As measured, Co4N (Pm-3m) has an ordered moment of 1.48 μB (film, for Co, 300 K, XMCD). At the AM05+SOC level, gamma′-Co4N shows a D(E) averaged from about 0.2 eV below to about 0.2 eV above EF of 1.359 states/eV per atom, a maximum atom-resolved spin moment of 1.893 μB and a largest orbital moment magnitude on any atom of 0.147 μB.
At the DFT-PBEsol level, Pt5Fe in Cmmm, no. 65 (ferromagnetic (010) sheets with alternating magnetization) shows a total magnetic moment per atom of 0.00 μ_B/atom.
At the DFT-PBEsol level, TiTcNiAl in F-43m (on the lattice of TiTcPtAl) shows a D(E) averaged from about 0.2 eV below to about 0.2 eV above EF of 0.222 states/eV per atom, a mean Fermi speed of 2.605 10⁵ m/s, a Voigt–Reuss–Hill shear modulus of 80.97 GPa, a Young's modulus (Voigt–Reuss–Hill average) of 204.7 GPa, a C11 of 256.4 GPa and a C12 of 88.88 GPa.
According to PET-MAD-S 1.6+D3(BJ) (machine-learned potential), AgCu2PSe4 in I-42m (remark: without LO-TO splitting) has a highest-frequency Γ mode without LO–TO splitting of 364 cm^-1.
According to DFT-PBEsol, Cs2MgH4 in I4/mmm has a C33 of 30.57 GPa, a C44 of 7.38 GPa, a Poisson's ratio (Voigt–Reuss–Hill average) of 0.205, a longitudinal sound velocity vl (polycrystalline) of 3.043 km s⁻¹, a S-wave velocity of the polycrystalline material of 1.853 km s⁻¹ and a Debye temperature from elastic constants of 229.6 K.
According to r²SCAN+D3(BJ), ZrTi3Se12 in Cm (-1% uniaxial strain along [100]) has a volume of 22.0 A^3/atom.
At the rVV10 level, SiS2 in Pa-3, no. 205 shows a calculated Eg of 0.00 eV.
According to PBEsol+D3, Hg8SeTe7 in R3m, no. 160 (remark: doubtful: it includes the strain energy of another functional's geometry) has a ΔHf of -0.04 eV atom⁻¹.
According to DFT-PBEsol, FeAg8 in I4/mmm, no. 139 (remark: not the ground state) has a lowest zone-centre optic mode frequency (negative when imaginary) of 91.22 cm^-1.
At the MACE-MPA-0 (machine-learned potential) level, Bi2Ga2Au5Co in P3m1, no. 156 shows a C44 of 6.33 GPa, a Poisson's ratio (Voigt–Reuss–Hill average) of 0.458, a longitudinal sound velocity vl (polycrystalline) of 2.415 km s⁻¹, a S-wave velocity of the polycrystalline material of 0.671 km s⁻¹ and a Debye temperature from elastic constants of 81.87 K.
At the OFR2 level, GaMg2Zr in I4/mmm, no. 139 shows a ΔHf of -0.11 eV atom⁻¹.
At the DFT-HSE06 level, VTa3C2P2 in P-3m1, no. 164 shows a calculated Eg of 0.00 eV.